Calculated properties

compound & symmetry & case & theory & result & measured \\
\hline
Au & Fm-3m & -2.4% uniaxial strain along [110] & DFT (LDA) & mean atomic volume 17 Å³ per atom & unstrained Au (Fm-3m): volume = 16.88 Å³/atom (293 K, diffraction) \\
CePt$_2$Zn$_3$ & P6/mmm & - & DFT-r2SCAN & net magnetization 0.2 Bohr magnetons per atom & - \\
Mg2Cd2ZnS5 & Imm2 & - & DFT-PBEsol & lowest Γ-point phonon frequency excluding acoustic modes (imaginary reported as negative) 43.78 cm-1; lowest photon energy hν with α ≥ 10 μm⁻¹ 3.336 eV; R(589 nm) 20.54 %; n(589 nm) 2.656; optical constant k at λ = 589 nm 0.048; n(193 nm) 2.252 & - \\
Ag5SbSe4 & C2/m & - & SOGGA & formation enthalpy 0.0 eV atom⁻¹ & - \\
Hf$_3$ZrSe$_3$Te$_5$ & P3m1 & at 3 GPa & optPBE-vdW & density of states within about 0.4 eV of the Fermi energy 0.272 states/eV per atom & - \\
CoPdB$_2$ & P2$_1$/c & -2% strain applied along the [010] axis & DFT-PBEsol & lattice parameter a 6.178 Å; unit cell dimension b 3.964 Å; c-axis length 5.793 Å; ρ 8.754 g cm⁻³; mean nearest-neighbor separation 1.957 Å; distance from boron to the closest atom in its first coordination shell 1.729 Å & - \\
BaRh$_2$Sn & P6$_3$/mmc & -3% equibiaxial strain in (10-10) & r²SCAN+SOC & density of states within about 0.2 eV of the Fermi energy 0.623 states/eV per atom & - \\
GeSi$_2$ & P-3m1 & -1.2% equibiaxial strain in (0001) & r²SCAN0 & calculated minimum direct band gap 2.265 eV & - \\
CaSn$_2$Cd$_3$O$_6$ & P4mm & keeping the CaSn$_2$Zn$_3$O$_6$ lattice & rev-vdW-DF2 & density of states within about 0.4 eV of the Fermi energy 0.287 states/eV per atom & - \\
TiNbCo$_4$ & R3m & - & PET-OMat-S (machine-learned potential) & formation enthalpy -0.2 eV atom⁻¹ & - \\
TaTe$_3$Se & Ama2 & - & DFT-HSE06 & lowest Γ-point phonon frequency excluding acoustic modes (imaginary reported as negative) 69.36 cm-1 & - \\
FeAl$_2$B$_2$ & P4/mbm & - & DFT-PBEsol & net magnetization 0.0 Bohr magnetons per atom & - \\
C$_{46}$H$_{26}$Br$_6$N$_8$O$_{12}$ & P-1 & at 3 GPa & mTASK & calculated E$_{gap}$ 1.8 eV & - \\
Ga$_7$AlTe$_2$Se$_6$ & P3m1 & +2% strain applied along the [1-100] axis & DFT-PBEsol & effective mass of electrons 0.10 m_e & - \\
Ti3Co2Si3 & Cmcm & -2.4% uniaxial strain along [010] & PET-OMat-S (machine-learned potential) & mean atomic volume 14 Å³ per atom & - \\
C$_6$H$_{10}$Cl$_4$N$_4$Ni & P-1 & - & HSE06+D3 & calculated minimum direct band gap 3.780 eV & - \\